DFT results

Mo2NbN3 (P-6), on the lattice of Ta2NbN3 by LAK → density of states within about 0.2 eV of the Fermi level 0.820 states/eV per atom
Cs4Si3S3 (Fmm2, #42) by optB88-vdW → density of states within about 0.2 eV of the Fermi level 0.260 states/eV per atom
IrMoO5 (Amm2, #38) by GGA-PBE → density of states within about 0.2 eV of the Fermi level 0.285 states/eV per atom
ordered Ta0.5Nb0.5Al3 (C2/m, #12), at a pressure of 2 GPa by rSCAN → density of states within about 0.2 eV of the Fermi level 0.115 states/eV per atom
Heusler LiAg2Sn by PBEsol+D3(BJ) → density of states within about 0.2 eV of the Fermi level 0.240 states/eV per atom, mean Fermi velocity 11.57 10⁵ m/s
TaTiWC3 (Imm2, #44) by LDA → density of states within about 0.2 eV of the Fermi level 0.355 states/eV per atom
NbMoCr2N2 (P4mm, #99) by GGA-PBE (remark: doubtful: the average over energy may be far from the value at the Fermi level itself, and can even change the other way) → density of states within about 0.2 eV of the Fermi level 0.428 states/eV per atom
L12 Ni3Mn by GGA-PBE → density of states within about 0.2 eV of the Fermi level 1.023 states/eV per atom, spin polarisation near the Fermi level 5.68 %, largest spin moment on one atom 3.118 μB; vs measured: ordered moment 3.18 μB (for Mn, ordered alloy, average Mn moment)
NbNiAl2 (I-4m2, #119), +4.5% [110]/[001] shear strain by GGA-PBE → density of states within about 0.2 eV of the Fermi level 0.834 states/eV per atom, mean Fermi velocity 2.916 10⁵ m/s
TiMo (Cmme, #67) by LDA → density of states within about 0.2 eV of the Fermi level 1.371 states/eV per atom
WTiGe2Si2 (P4mm, #99) by LDA → density of states within about 0.2 eV of the Fermi level 0.344 states/eV per atom
wolfram (W) (Im-3m, #229) by WC → density of states within about 0.2 eV of the Fermi level 0.464 states/eV per atom, mean Fermi velocity 8.034 10⁵ m/s, shear modulus (Hill average) 154.8 GPa, Young's modulus (Hill average) 400.0 GPa, elastic constant C11 540.0 GPa, elastic constant C12 211.4 GPa; vs measured: shear modulus 150 GPa (soft), Young's modulus 400 GPa (bcc), C11 501 GPa (cubic, single crystal, 293 K), C12 198 GPa (bcc, single crystal, 298 K)
aluminium (Al) (Fm-3m, #225), at a pressure of 16 GPa by r²SCAN → density of states within about 0.2 eV of the Fermi level 0.300 states/eV per atom, mean Fermi velocity 16.05 10⁵ m/s, Drude plasma energy (mean over directions) 12.57 eV, resistivity times mean free path, ρλ (mean over directions) 5.474 10⁻¹⁶ Ω m²; vs measured: Al (Fm-3m) at ambient pressure: plasma energy 12.5 eV (Drude fit to optical data), product of resistivity and mean free path 7.6 10⁻¹⁶ Ω m² (single crystal, by Fuchs' model, residual resistivity against thickness)
FeMn2Ni (P4/mmm) by r²SCAN (remark: not the ground state) → density of states within about 0.2 eV of the Fermi level 0.816 states/eV per atom, mean Fermi velocity 3.195 10⁵ m/s, spin polarisation near the Fermi level 9.71 %, largest spin moment on one atom 3.262 μB
ordered BaCuP0.5Sb0.5 (P-6m2, #187), +3% biaxial (0001) strain at constant perpendicular cell length by PBE+D4 (remark: doubtful) → density of states within about 0.2 eV of the Fermi level 0.173 states/eV per atom
AuCuSn2 (P-3m1, #164), (10-10)-plane biaxial strain: -1.6% by GGA-PBE → density of states within about 0.2 eV of the Fermi level 0.336 states/eV per atom, mean Fermi velocity 11.08 10⁵ m/s, energy relative to the unstrained cell 3.131 meV/atom, mean in-plane stress, positive in tension -1.594 GPa
Ag3In3Bi2 (Pm, #6), at a pressure of 4.5 GPa by r²SCAN → density of states within about 0.2 eV of the Fermi level 0.354 states/eV per atom
Ti2PtS2Se4 (P3m1, #156) by LDA → density of states within about 0.2 eV of the Fermi level 0.256 states/eV per atom
Li2AgAl (Fm-3m, #225) by r²SCAN → density of states within about 0.2 eV of the Fermi level 0.287 states/eV per atom, mean Fermi velocity 11.08 10⁵ m/s
HfSTe, sheet, +0.5% in-plane biaxial strain by GGA-PBE (remark: doubtful) → density of states within about 0.2 eV of the Fermi level 0.158 states/eV per atom
L12 Pd3Fe by LDA → density of states within about 0.2 eV of the Fermi level 1.075 states/eV per atom, mean Fermi velocity 2.679 10⁵ m/s, spin polarisation near the Fermi level -49.17 %, largest spin moment on one atom 3.229 μB; vs measured: ordered moment 2.86 μB (Cu3Au type, for Fe)
hafnium(III) nitride (HfN) (P63/mmc, #194) by LDA → density of states within about 0.2 eV of the Fermi level 0.259 states/eV per atom
Ti2Ta3C5 (C2/m, #12) by rVV10 → density of states within about 0.2 eV of the Fermi level 0.308 states/eV per atom
BaTaO3 (P4/mmm, #123), at a pressure of 4 GPa by GGA-PBE → density of states within about 0.2 eV of the Fermi level 0.237 states/eV per atom
SrTi2HfO6 (P4/mmm) by GGA-PBE → density of states within about 0.2 eV of the Fermi level 0.479 states/eV per atom
ScHfCo4 (F-43m, #216) by GGA-PBEsol → density of states within about 0.2 eV of the Fermi level 1.114 states/eV per atom
Ti3NbC4 (P-43m, #215) by r²SCAN → density of states within about 0.2 eV of the Fermi level 0.389 states/eV per atom
Cd2Bi (P63/mmc, #194), at a pressure of 6 GPa by PBE+SOC (remark: doubtful) → density of states within about 0.2 eV of the Fermi level 0.472 states/eV per atom
rock-salt LaTe (Fm-3m) by GGA-PBE → density of states within about 0.2 eV of the Fermi level 0.735 states/eV per atom, mean Fermi velocity 6.078 10⁵ m/s
PdPt3 (Pmmm) by BLYP → density of states within about 0.2 eV of the Fermi level 1.783 states/eV per atom, mean Fermi velocity 3.059 10⁵ m/s
SnMoSe4, sheet, keeping the SnMoS4 lattice by GGA-PBE → density of states within about 0.2 eV of the Fermi level 0.374 states/eV per atom
CoAl4 (I4/m, #87) by revPBE → density of states within about 0.2 eV of the Fermi level 0.459 states/eV per atom